| formula | symmetry | case | theory | result | observed |
|---|---|---|---|---|---|
| Be2BPN4 | Pc | temperature: 300 | r2SCAN | lattice thermal conductivity along [001] at 300 K obtained by solving the BTE with r2SCAN force constants 211.34 W m⁻¹ K⁻¹ | - |
| Ag3Cu3Cd3Sb4S12 | R3 | temperature: 300 | Boltzmann equation in r²SCAN | mean phonon thermal conductivity at 300 K calculated with the r2SCAN functional 0.98 W m⁻¹ K⁻¹; smallest eigenvalue of the κL tensor at 300 K (r2SCAN-BTE) 0.97 W m⁻¹ K⁻¹; r2SCAN Boltzmann-transport lattice thermal conductivity anisotropy (highest/lowest direction) at 300 K 1.03; average phonon linewidth-to-frequency ratio at 300 K from the Boltzmann transport equation with r2SCAN 3.31 %; wave-like tunneling fraction of the lattice thermal conductivity at 300 K from the Boltzmann transport equation with r2SCAN 17.77 % | - |
| W₅MoTe₁₂ | P6̄2m | temperature: 900, bands: hse06, carriers: electrons, doping: 19 | AMSET without the carriers' screening of phonons (r²SCAN's bands fitted to HSE06's, with spin-orbit coupling) | thermoelectric power from AMSET for 10¹⁹ electrons/cm³ at 900 K -517 uV/K | - |
| LiTb₂Ni₆Al₇Si₂ | Cmmm | - | r2SCAN | cell volume per atom 14.8 A^3/atom | - |
| LiNb₆C₅O₂ | R3̄m | - | r2SCAN | enthalpy of formation -1.15 eV/atom | - |
| Ge₃As₂Te₆ | R3m | - | rev-vdW-DF2 | D_calc 6.15 g/cc; energy relative to competing phases 4 meV per atom | Ge3As2Te6 (trigonal, R-3m): density = 6.29 g/cm³ (X-ray density) |
| ZnAsP | Pna2₁ | - | r²SCANh | calculated direct band gap 2.47 eV; calculated band gap with SOC 2.05 eV; D_calc 4.40 g/cc; energy relative to competing phases 22 meV per atom | - |
| CuMgHg2GaTe5 | C2221 | - | r²SCAN+rVV10 | enthalpy of formation -0.38 eV/atom | - |
| ScIrSeS₂ | Pnma | - | HSE06+D3 | calculated direct band gap 1.81 eV; D_calc 7.26 g/cc | - |
| InGe₂O₆ | P3̄1m | - | r²SCAN+rVV10 | enthalpy of formation -1.69 eV/atom | - |
| ZrAsSe | Immm | - | rev-vdW-DF2 | net magnetization 0.00 μ_B/atom | - |
| LaScSe₃ | Pnma | - | r²SCAN, at 300 K with vibrations | r2SCAN volume at 300 K including vibrational effects 26.24 A^3/atom | - |
| HfTe2 | R-3m | - | r²SCAN+D4 | D_calc 7.40 g/cc; energy relative to competing phases 9 meV per atom; DOS at the Fermi level 0.12 per eV per atom | - |
| TlLaO3 | Pnma | - | r2SCAN | net magnetization 0.00 μ_B/atom | - |
| LiInTi2O6 | Pmc21 | wavelength: 589 | HSE06 | HSE06 refractive index at 589 nm 2.20; birefringence Δn (λ = 589 nm, HSE06 bands) 0.050 | - |
| FeTe₂ | Pa3̄ | - | r2SCAN | cell volume per atom 24.7 A^3/atom | FeTe2 (Pnnm): volume = 21.44 Å³/atom (diffraction) |